First-principles data

DFT (r2SCAN) run on Al₂Cu₄NbTi [P4/mmm, #123], biaxially strained by +2% in the (001) plane finished: lattice constant a = 2.899 Å, c = 26.36 Å, density ρ = 6.726 g/cc, ⟨d_NN⟩ = 2.581 Å, shortest Ti nearest-neighbour distance = 2.706 Å, maximum distance from Ti to its first-shell neighbors = 2.899 Å
DFT (r2SCAN) run on Pb2ZrSnO6 [Pm], +1.5% biaxial strain in the (001) plane finished: lattice constant a = 4.232 Å, lattice constant b = 4.187 Å, c = 8.206 Å, density ρ = 8.228 g/cc, ⟨d_NN⟩ = 2.108 Å, shortest O nearest-neighbour distance = 1.998 Å
DFT-PBEsol run on UPdSb2 [P4/nmm] finished: lattice constant a = 4.304 Å, c = 9.433 Å, density ρ = 11.17 g/cc, ⟨d_NN⟩ = 2.910 Å
DFT-PBEsol run on Cd2Zn3S3Se2 [R3m], +1.6% uniaxial strain along [0001] finished: lattice constant a = 3.975 Å, c = 50.05 Å, density ρ = 4.910 g/cc, ⟨d_NN⟩ = 2.399 Å, shortest Zn nearest-neighbour distance = 2.321 Å, maximum distance from Zn to its first-shell neighbors = 2.455 Å
DFT (r2SCAN) run on yttrium disilicate [P2₁/m, #11], biaxially strained by -0.5% in the (010) plane finished: lattice constant a = 5.016 Å, lattice constant b = 8.106 Å, c = 7.307 Å, density ρ = 4.087 g/cc, ⟨d_NN⟩ = 1.724 Å, shortest O nearest-neighbour distance = 1.606 Å; vs experiment: Y2Si2O7 (P21/m): a = 5.036, b = 8.065, c = 7.327 Å (single crystal, single-crystal X-ray diffraction, on the paper's own axes); unstrained Y2Si2O7 (phase not stated): density 4.06 g/cm³
r2SCAN+rVV10 run on SnC6Si [Amm2] finished: lattice constant a = 2.528 Å, lattice constant b = 7.314 Å, c = 13.60 Å, density ρ = 2.891 g/cc, ⟨d_NN⟩ = 1.542 Å, shortest Sn nearest-neighbour distance = 2.214 Å
DFT (r2SCAN) run on Nb₃O₆Sn [P6₃22, #182] finished: lattice constant a = 5.091 Å, c = 12.56 Å, density ρ = 5.812 g/cc, ⟨d_NN⟩ = 2.138 Å
DFT (r2SCAN) run on Bi₂O₆Sr [P3̄1m, #162], under 7.5 GPa pressure finished: lattice constant a = 5.528 Å, c = 5.033 Å, density ρ = 7.499 g/cc, ⟨d_NN⟩ = 2.136 Å, mean distance d_avg of the 6 nearest atoms from the Sr site = 2.463 Å; vs experiment: Bi2O6Sr (P-31m) at ambient pressure: a = 5.541, c = 5.34 Å (diffraction)